## rhombohedral BeCd₂ZnS₄ in R3m, uniaxially strained by -1.2% along [112̄0]
DFT (r2SCAN) results
c-axis lattice parameter: 39.02 Å
crystal density: 4.238 g cm⁻³
average nearest-neighbor distance: 2.320 Å
shortest Be nearest-neighbour distance: 2.063 Å
maximum first-shell Be–neighbour separation r_max: 2.343 Å
average Poisson strain: 0.384 %

## Ag2AsS3 in Imm2
hybrid DFT (HSE06) results
remark: doubtful: it relaxed to a cell whose proportions differ from the given one's by over 8%
lowest zone-center optical phonon frequency (negative if imaginary): 40.91 cm^-1

## hexagonal Ta₃AlC₂ in P6₃/mmc, under 4 GPa pressure
TM results
average volume per atom: 12.9 Å³/atom
measured: Ta3AlC2 (P63/mmc) at ambient pressure: volume = 13.32 Å³/atom (293 K, diffraction)

## orthorhombic AgAuCuSbTe₄ in P222
DFT (r2SCAN) results
remark: without LO-TO splitting
ω_max(Γ): 151 cm^-1

## T-YNbO₄, +1.6% biaxial strain parallel to (001)
DFT (r2SCAN) results
lattice parameter a: 5.281 Å
c-axis lattice parameter: 10.87 Å
crystal density: 5.383 g cm⁻³
average nearest-neighbor distance: 1.961 Å
shortest Y nearest-neighbour distance: 2.372 Å
maximum first-shell Y–neighbour separation r_max: 2.383 Å
measured: unstrained YNbO4 (fergusonite, tetragonal, I41/a): density = 5.7 g/cm³ (natural mineral); unstrained YNbO4 (scheelite, I41/a): a = 5.16, c = 10.91 Å

## hexagonal GdCuO₂ in P6₃/mmc
rigid-ion Morse (force field) results
remark: doubtful: it relaxed to a cell whose proportions differ from the given one's by over 8%; without LO-TO splitting
ω_max(Γ): 776 cm^-1

## trigonal ordered In₀.₅Ga₀.₂₅Al₀.₂₅P in P3m1, under 2 GPa pressure
GFN1-xTB (tight binding) results
remark: without LO-TO splitting
ω_max(Γ): 397 cm^-1

## monoclinic C₃BrN in P2₁/m
r²SCAN+rVV10+SOC results
average volume per atom: 18.2 Å³/atom

## hexagonal Zr₃In in P6₃/mmc
DFT (r2SCAN) results
average volume per atom: 22.5 Å³/atom
measured: Zr3In (Pm-3m): volume = 22.18 Å³/atom (diffraction)

## triclinic ordered CaC₂N₂Se₀.₅S₁.₅ in P1
hybrid DFT (HSE06) results
calculated energy gap: 4.44 eV

## Au2Te2S in C2/m
optB86b-vdW results
remark: doubtful: it includes the strain energy of another functional's geometry
formation energy per atom: 0.05 eV/atom

## TaVGa in Imma, +1% biaxial strain in the (100) plane
HSE12s results
calculated energy gap: 0.00 eV

## tetragonal YZn₂Ga₂ in I4/mmm
MACE-MPA-0 (machine-learned potential) results
polycrystalline shear modulus in the Voigt-Reuss-Hill approximation: 42.24 GPa
modulus of elasticity (Hill average): 108.4 GPa
elastic stiffness coefficient c11: 126.9 GPa
elastic stiffness coefficient c12: 53.86 GPa
elastic stiffness coefficient c13: 65.20 GPa
elastic stiffness coefficient c33: 127.2 GPa

## tetragonal HfNb₂Al in P4/mmm
r²SCAN+SOC results
DOS within ~0.2 eV of EF: 0.916 states/eV per atom
average electron speed at the Fermi level: 3.115 10⁵ m/s

## Ti3TaN in Pm-3m
DFT-PBEsol results
lowest zone-center optical phonon frequency (negative if imaginary): 185.6 cm^-1

## PtCu2Al in P4/mmm
BEEF-vdW results
formation energy per atom: -0.45 eV/atom